Simulation summary

DFT-r2SCAN run on alpha-RuP4 finished: atomic volume = 16.4 Å³/atom [lab value: RuP4 (P-1): volume 15.44 Å³/atom (diffraction)]
the RPA on the volume (on PBEsol's orbitals) run on hexagonal LiNbO2 (P63/mmc) finished: RPA atomic volume = 9.54 Å³/atom [lab value: volume 9.66 Å³/atom (diffraction)]
DFT-PBE run on orthorhombic V2FeB4 (Immm) finished: ΔEf = -0.51 eV atom⁻¹
DFT-PBE run on CsB3Br3 (Fm-3m) finished: net magnetization = 0.00 μB/atom
DFT-HSE06 run on KMo2OF5 (I222) finished: calculated minimum vertical gap between the valence and conduction bands = 3.16 eV
r2SCAN+U run on La2Co2O5 (Ima2) finished: maximum on-site magnetic moment = 2.49 μ_B, magnetization = 0.00 T, magnetic energy difference ΔE = E_other − EFM (lowest-energy other order) = -57 meV per magnetic atom
DFT-HSE06 run on tetragonal LiMnAs (P4/nmm) finished: calculated minimum vertical gap between the valence and conduction bands = 1.92 eV
r2SCAN+rVV10 run on hexagonal Tb3TiBi5 (P63/mcm) finished: K0 = 68 GPa
DFT-r2SCAN run on hexagonal RbSnF3 (P63mc) finished: atomic volume = 27.9 Å³/atom [lab value: RbSnF3 (P21/c): volume 20.64 Å³/atom (296 K, diffraction)]
r2SCANh run on RbMg8Se8Br (Pm) finished: calculated VBM–CBM gap = 3.82 eV
DFT-HSE06 run on hexagonal CsTiBO4 (P63mc) finished: calculated minimum vertical gap between the valence and conduction bands = 5.64 eV
DFT-PBE run on ReOs3 (P63/mmc) finished: net magnetization = 0.00 μB/atom
r2SCAN+U run on GaCrO3 (Pnma) finished: maximum on-site magnetic moment = 2.38 μ_B, magnetization = 0.00 T, magnetic energy difference ΔE = E_other − EFM (lowest-energy other order) = -20 meV per magnetic atom
DFT-r2SCAN run on monoclinic AgIrF7 (C2/m) finished: ΔEf = -1.52 eV atom⁻¹
DFT-r2SCAN run on cubic TaRe2Al (Fm-3m) finished: K0 = 263 GPa
DFT-r2SCAN run on monoclinic Pb3S2I2 (C2/m) finished: clamped-ion permittivity ε∞ computed with the r2SCAN functional = 8.47